Formula	Symmetry	System	Method	Remark	Result	experiment
YbVO4	I41/amd	Hf substituting for Yb, 1 in 6	DFT-HSE06	doubtful: a missing or small moment may come from starting with too little spin, or none; 4f moments left out	net spin moment of the cell 0.029 μB; largest spin moment on one atom 0.015 μB	-
δ-Cr	-	point defect Nb_Cr (14-fold site), 1 in 32	DFT-r2SCAN	-	substitution energy 0.78 eV	-
Mg2Cd2HgS5	Cm, no. 8	-	DFT-HSE06	-	formation energy -0.99 eV per atom	-
La2SnO5(010)	Pbam, no. 55	9.7 Å film	PBEsol+D3	-	surface energy 1.68 J/m²	-
Cs2Bi2O5	P1	-	mTASK	-	mean electron effective mass 1.49 electron masses	-
Pd3Ag7	P-1	Cd substituting for Ag (site 3 of 4), 1 in 21	r²SCAN+SOC	doubtful: it includes the strain energy of another functional's geometry	substitution energy -0.61 eV	-
WMoS2Te2	R3m	Cr substituting for Mo, 1 in 4	rVV10	doubtful	net spin moment of the cell 0.222 μB; largest spin moment on one atom 0.800 μB	-
Ba2SrPd9	C2/m, no. 12	-	DFT-r2SCAN	doubtful: the average over energy may be far from the value at the Fermi level itself, and can even change the other way	density of states within about 0.4 eV of the Fermi level 0.641 states/eV per atom	-
RhCo4Pt3	C2/m	(010) surface, 4.0 Å film	WC	-	net magnetic moment 1.25 μB per atom	-
SnMoSe3Te	P3m1, no. 156	point defect Bi_Te, 1 in 4	DFT (LDA)	-	density of states within about 0.4 eV of the Fermi level 0.349 states/eV per atom	-
Ti4Nb4Mo7Pb	Cmmm, no. 65	middle pair	DFT-r2SCAN	-	density of states within about 0.4 eV of the Fermi level 0.923 states/eV per atom	-
MgSc2Co	P4/mmm	(110) surface, 6.6 Å film	HISS	doubtful	density of states within about 0.2 eV of the Fermi level 0.432 states/eV per atom	-
LaZnAsN	P63mc	(11-20) surface, 6.0 Å film	DFT-r2SCAN	-	density of states within about 0.2 eV of the Fermi level 0.934 states/eV per atom	-
Ge2Bi3SbTe8	Pm, no. 6	-	rev-vdW-DF2	-	formation energy -0.17 eV per atom	-
ZnMn2Te4	I41/amd	Al substituting for Zn, 1 in 4	HISS	-	net spin moment of the cell 33 μB; largest spin moment on one atom 4.531 μB	-
NiAl7	Fm-3m, no. 225	-	HSE12	doubtful	density of states within about 0.4 eV of the Fermi level 0.360 states/eV per atom	-
Ca2AuGa	Amm2	(010) surface, 6.1 Å film	DFT-HSE06	doubtful: it includes the strain energy of another functional's geometry	surface energy 0.73 J/m²	-
SrScAu2Zn2	C2/m, no. 12	-	DFT-HSE06	-	calculated band gap 0.00 eV	-
ordered InP0.6As0.4(100)	C2, no. 5	9.4 Å film	optB88-vdW	-	calculated band gap 0.84 eV	InP0.6As0.4 (alloy, F-43m): band gap 0.93 eV (film, 4 K, photoluminescence)
RhAsP	P21/c	(100) surface, 10.9 Å film	HSEsol	-	electron affinity 5.21 eV	-
YRuSb2	P4/nmm, no. 129	-	PET-MAD-S 1.6 (machine-learned potential)	-	elastic constant C44 36.06 GPa; Poisson's ratio (Hill average) 0.288; longitudinal speed of sound in a polycrystal 4.226 km/s; transverse speed of sound in a polycrystal 2.305 km/s; elastic Debye temperature 269.3 K	-
In6Ga2N5As3	P3m1, no. 156	neutral point defect O_i, 48-atom cell, from the pure elements	DFT-HSE06	doubtful: it includes the strain energy of another functional's geometry	formation energy -2.11 eV	-
TiSnSe2Te2	P2/m, no. 10	two-dimensional structure, 1 layer	PBEsol+DMFT	-	largest lasting moment of a d shell in the paramagnet 0.075 μB; largest instantaneous moment of a d shell 1.465 μB; mass enhancement of the quasiparticles 1.058	-
V2WMo2	R-3m	-	DFT-r2SCAN	-	calculated band gap 0.00 eV	-